Simulation summary

compound, symmetry, case, functional, remark, result, experimental value
triclinic C9H3BCl4F2N2, P-1, at 1.5 gigapascals, HSE06+D3(BJ), -, cell volume per atom 12.5 A^3/atom, "C9H3BCl4F2N2 (P-1) at ambient pressure: volume = 13.74 Å³/atom (90 K, diffraction)"
tetragonal Sc4Ru3Pd, I4/mmm, -, GAM, -, computed band gap 0.00 eV, -
Co6PdNi, Pmm2, -, PBEsol+SOC, -, net magnetization 1.35 μ_B/atom, -
BaCu2GeS4, I222, -, GGA-PBEsol, -, calculated density 4.413 g/cm^3; mean nearest-neighbor separation 2.311 angstrom; lattice constant a 6.157 angstrom; cell parameter along the b axis 7.151 angstrom; unit cell dimension c 7.953 angstrom; mean bond length between the Cu site and its 5 nearest neighbours 2.591 angstrom, BaCu2GeS4 (trigonal): density = 4.43 g/cm³ (calculated from X-ray cell)
orthorhombic B4BiAsSb2, Amm2, ε_biax = +0.8% in the (001) plane, G0W0+BSE, -, median energy of optical transitions 4.657 eV, -
tetragonal Sc6Ru4FeCo, P4/mmm, uniaxial strain ε = +2% along [100], optB88-vdW, -, computed band gap 0.00 eV, -
orthorhombic Ca2MnO3, Immm, -, r²SCAN, -, maximum site-projected spin moment 4.481 μ_B; median energy of optical transitions 8.890 eV, -
cubic Ba2CaMnO6, Fm-3m, -, CHGNet 0.3.0 (machine-learned potential), -, cell volume per atom 15.1 A^3/atom, -
cubic TiGa3, Pm-3m, -, MACE-MPA-0 (machine-learned potential), -, formation enthalpy -0.35 eV/atom, -
W6CoPtNi4, Amm2, on the lattice of Fe6CoPtNi4, PBEsol+DMFT, -, maximum long-time d-shell magnetic moment in the paramagnetic phase 0.145 μ_B; instantaneous d-shell moment (maximum over sites) 1.413 μ_B; effective mass enhancement 1.134, -
triclinic silver dimolybdate, -, -, HSE06, -, maximum first-shell bond length around oxygen 2.056 angstrom, -
tetragonal Pd3Ni3GeSi5, P4mm, uniaxial strain ε = -1.2% along [110], HSE12s, -, cell volume per atom 12.8 A^3/atom, -
tetragonal Rb2TiWN4, I-4, -, GGA-PBEsol, -, directionally averaged hole effective mass (harmonic mean) 0.676 mₑ, -
rhombohedral TiNbMo2O6, R3, -, LDA, doubtful: it includes the strain energy of another functional's geometry, formation enthalpy -2.58 eV/atom, -
rhombohedral CsRb2Ag3As2, R-3m, ε_biax = -4.5% in the (0001) plane, PET-MAD-S 1.6 (machine-learned potential), -, cell volume per atom 29.3 A^3/atom, -
trigonal selenium disulfide, P-3m1, -, sX-LDA, -, computed band gap 0.67 eV, -
orthorhombic strontium pyrotantalate, Cmc21, uniaxial strain ε = -0.75% along [010], HSE06, -, computed band gap 4.43 eV, unstrained Sr2Ta2O7 (Cmcm): band gap = 4.6 eV
hexagonal Hf6NiBi2, P-62m, -, HSEsol, -, cell volume per atom 20.8 A^3/atom, -
FeCl2F6, R-3, -, SCAN+rVV10, -, net magnetization 0.22 μ_B/atom, -
Ga2AlB2As5, R3m, -, GGA-PBEsol, doubtful: the gap is so narrow that the bands may be crossed or inverted, computed band gap 0.04 eV, -
cubic K2ZrTaO6, Fm-3m, -, MACE-MPA-0 (machine-learned potential), -, cell volume per atom 14.2 A^3/atom, -
PtCd15, P-6m2, -, PET-OMAD-S (machine-learned potential), -, cell volume per atom 19.7 A^3/atom, -
rhombohedral Pb3Ge2O7, R-3c, -, SevenNet-0 (machine-learned potential), -, arithmetic mean of the Voigt and Reuss shear moduli 8.59 GPa; E_VRH 22.51 GPa; elastic stiffness constant C11 20.44 GPa; elastic stiffness constant C12 9.37 GPa; elastic stiffness constant C13 22.02 GPa; elastic stiffness constant C33 82.31 GPa, -
SrMg2Pd, Cmcm, -, r²SCAN, -, calculated density 3.974 g/cm^3; mean nearest-neighbor separation 2.872 angstrom; lattice constant a 4.427 angstrom; cell parameter along the b axis 11.31 angstrom; unit cell dimension c 8.100 angstrom; mean bond length between the Pd site and its 9 nearest neighbours 2.946 angstrom, "a = 4.364 Å (single crystal, single-crystal X-ray diffraction, on the paper's own axes)"
UNiGa, P-62m, -, PBEsol+SOC, -, density of electronic states g(E) within roughly 0.2 eV on either side of the Fermi level 1.784 states/eV per atom; maximum site-projected spin moment 1.476 μ_B; magnitude of the largest atomic orbital magnetic moment 1.457 μ_B, -
FePdSb, P4/nmm, -, GGA-PBEsol, -, lowest optical phonon frequency at Γ (imaginary shown as negative) 72.90 cm-1; optical constant n at 193 nm 1.430; extinction coefficient at 193 nm 2.185, -
trigonal Zr2O, P-3m1, -, r²SCAN+rVV10, -, formation enthalpy -2.00 eV/atom, -
orthorhombic NbV3Mo2Si2, Pmm2, -, OFR2, -, density of electronic states g(E) within roughly 0.2 eV on either side of the Fermi level 0.664 states/eV per atom, -
antiperovskite Ba3SnO, Pm-3m, +1.5% biaxial strain in the (001) plane, r²SCAN+SOC, -, strain energy 3.669 meV per atom; average of the two in-plane principal stresses (tension taken as positive) 1.167 GPa, -
Cu3Au-type Pd3Pb, -, -, RPA@r²SCAN, -, formation enthalpy -0.35 eV/atom, "formation enthalpy = -118 kJ/mol (give or take 0.032, by direct synthesis calorimetry)"
orthorhombic CoPt2Cu3, Pmmm, -, GGA-PBEsol, -, computed band gap 0.00 eV, -
tetragonal BaSrYTaO6, I-4, -, HSE06, -, cell volume per atom 14.5 A^3/atom, -